Compound & Space group & Method & V/N [A^3/atom] & observed \\
\hline
NaCl-type rubidium bromide & - & r2SCAN+rVV10 & 40.1 & volume = 40.65 Å³/atom (diffraction) \\
NaBaLaI6 & P3 & r2SCAN+rVV10 & 38.0 & - \\